How well do first-principles methods describe Na10SrSn12 (I-43m)?

Lattice constant a: calculated: r²SCAN 11.26 Å | measured: 11.218 Å (293 K, diffraction)
Volume: calculated: r²SCAN 31.04 Å³/atom; r2SCAN+rVV10 30.47 Å³/atom | measured: 30.69 Å³/atom (293 K, diffraction)